Calculated properties

Compound & Symmetry & System & Method & Remark & Result & experiment \\
\hline
LiMgMnIn14As16 & C2 & - & r²SCAN & - & formation energy per atom -0.40 eV/atom & - \\
IrPt4 & R-3m & - & r²SCAN & - & formation energy per atom 0.03 eV/atom & - \\
Rb3NaMg6Sn2O12 & C2/m & - & r²SCAN & - & formation energy per atom -2.31 eV/atom & - \\
Ca3V2O8 (0 0 1) & Fddd & - & r²SCAN & perhaps lowered by a distortion & specific surface energy 0.84 J m⁻² & - \\
MnP-type FeAs & Pnma & - & r²SCAN & - & incompressibility 95 GPa & bulk modulus = 113.5 GPa (orthorhombic MnP-type, powder, 300 K, x-ray diffraction in diamond anvil cell) \\
Sr2CuO2I2 & I4/mmm & - & r²SCAN+U+rVV10 & - & cell volume per atom 22.9 Å^3/atom & - \\
CsRbGa2S4 & C2/c & - & r²SCAN & - & cell volume per atom 27.7 Å^3/atom & - \\
Zr3GeO7 & C2/c & N on O's site & the study of a defect (r²SCAN+rVV10, against HSE06's band edges, with one trapped carrier's self-interaction removed) & - & energy of formation of the defect with the Fermi energy at the gap centre, in the growth limit that favours it 1.35 eV & - \\